ε-NiIn by r²SCAN → shear modulus G 59 GPa, tensile modulus 152 GPa
tetragonal Ti₂Ru₄SnSi (P4/mmm) by r²SCAN → shear modulus G 135 GPa, tensile modulus 343 GPa
cubic Ba₃BiAs₃ (P2₁3) by r2SCAN+rVV10 → shear modulus G 16 GPa, tensile modulus 42 GPa
cubic Ga₃Ge₂As₃ (I2₁3) by r2SCAN+rVV10 → shear modulus G 47 GPa, tensile modulus 115 GPa
hexagonal MgBeInAsTe₂ (P6₃mc) by r2SCAN+rVV10 → shear modulus G 24 GPa, tensile modulus 62 GPa
orthorhombic MgScAlSe₄ (Imma) by r²SCAN → shear modulus G 33 GPa, tensile modulus 86 GPa
triclinic LuBi₃O₆ (P1) by r2SCAN+U → shear modulus G 28 GPa, tensile modulus 73 GPa
Ag2SiTe2Se (Cmc21) by r2SCAN+rVV10 → shear modulus G 13 GPa, tensile modulus 36 GPa
tetragonal RhIn₂ (P4/mmm) by r²SCAN → shear modulus G 47 GPa, tensile modulus 124 GPa
reidite-type hafnium silicate by r²SCAN → shear modulus G 123 GPa, tensile modulus 318 GPa [experiment: HfSiO4 (I41/amd): Young's modulus = 297 GPa (powder, nanoindentation)]
tetragonal Dy₃NpO₈ (I4/mmm) by r²SCAN → shear modulus G 83 GPa, tensile modulus 220 GPa
Li₃Pr₃W₂O₁₂ garnet by r²SCAN → shear modulus G 72 GPa, tensile modulus 183 GPa
hexagonal Y₅Ge₃C (P6₃/mcm) by r²SCAN → shear modulus G 37 GPa, tensile modulus 97 GPa
triclinic CdIn₆SnTe₈Se₄ (P1) by r2SCAN+rVV10 → shear modulus G 13 GPa, tensile modulus 33 GPa
Ca2NiSi3 (Pmmn) by r²SCAN → shear modulus G 49 GPa, tensile modulus 122 GPa
rhombohedral KZr₄O₂N₃ (R-3m) by r²SCAN → shear modulus G 102 GPa, tensile modulus 257 GPa